DFT results

Ga2AlN3 [P3m1], at 3 GPa by GLLB-SC => effective mass of electrons 0.26 mₑ
As₄Se₄BrClI₂, two-dimensional (2D) nanosheet, +2.25% uniaxial strain along a shortest lattice vector by TPSS (remark: doubtful: the k-points may have missed a band edge, or a crossing of bands) => effective mass of electrons 0.24 mₑ
Ga4SeS3 [Pm] by DFT (PBE) (remark: doubtful) => effective mass of electrons 0.38 mₑ
Mg₄SnSiO₈ [F4̄3m, no. 216], +1.5% biaxial strain in the (001) plane by DFT (PBE) => effective mass of electrons 0.32 mₑ
NaY₂FeO₆ [R3̄, no. 148], +3% uniaxial strain along [0001], other dimensions held by DFT-LDA => effective mass of electrons 1.61 mₑ
cubic Li3Bi [Fm-3m], -2.25% uniaxial strain along [111] by PBE+D3(BJ) (remark: doubtful: the gap is so narrow that the bands may be inverted) => effective mass of electrons 0.34 mₑ
bulk Janus 3R-MoSSe, +1% uniaxial strain along [11-20] by GFN1-xTB (tight binding) (remark: doubtful) => effective mass of electrons 0.88 mₑ
PtSn2S6 [P-3m1] by r2SCAN meta-GGA => effective mass of electrons 0.42 mₑ
defect chalcopyrite mercury gallium selenide [I4̄, no. 82], -2% biaxial strain in the (110) plane by GLLB-SC => effective mass of electrons 0.14 mₑ
Mg₂Cd₂Se₃Te [P3m1, no. 156] by TASK => effective mass of electrons 0.22 mₑ
GeSiO₄ [Cmmm, no. 65], at 6 GPa by DFT (PBE) => effective mass of electrons 0.33 mₑ
3C-silicon carbide, -1% uniaxial strain along [001] by SCAN (remark: doubtful: the result may have an error that comes from the set-up or the analysis) => effective mass of electrons 0.29 mₑ [measured: unstrained SiC (zincblende, F-43m): electron mass 0.31 m_e]
AlInN₂ [Cm, no. 8] by DFT (PBE) (remark: doubtful) => effective mass of electrons 0.32 mₑ
thallium tetrachlorozincate [P2₁, no. 4] by DFT (PBE) => effective mass of electrons 0.85 mₑ
Sn₄S₃Se₅ [Cm, no. 8] by DFT-LDA (remark: doubtful) => effective mass of electrons 0.25 mₑ
GeTiO3 [R-3], -1% biaxial strain in the (0001) plane by rev-vdW-DF2 => effective mass of electrons 1.50 mₑ
Na₂TaNbO₆ [Pm, no. 6] by DFT (PBEsol) => effective mass of electrons 0.46 mₑ
SnSi2O6 [C2], at 6 GPa by DFT (PBE) => effective mass of electrons 0.53 mₑ
Pb₂MgBr₆ [P3̄m1, no. 164] by DFT (PBEsol) => effective mass of electrons 0.53 mₑ
Be4I5Br3 [P1] by DFT-LDA (remark: doubtful) => effective mass of electrons 0.46 mₑ
Cu2AlGaO4 [Imm2] by DFT (PBEsol) => effective mass of electrons 0.55 mₑ
CdSn₃O₄ [P4mm, no. 99], on the lattice of MgSn3O4 by optB88-vdW => effective mass of electrons 0.98 mₑ
gallium nitride, +1% uniaxial strain along [11-20], other dimensions held by DFT (PBE) => effective mass of electrons 0.15 mₑ [measured: unstrained GaN (P63mc): electron mass 0.22 m_e (300 K, experimental literature value)]
Sr₃HfZr₂O₉ [P4/mmm, no. 123], +1% uniaxial strain along [001] by r2SCAN meta-GGA => effective mass of electrons 0.52 mₑ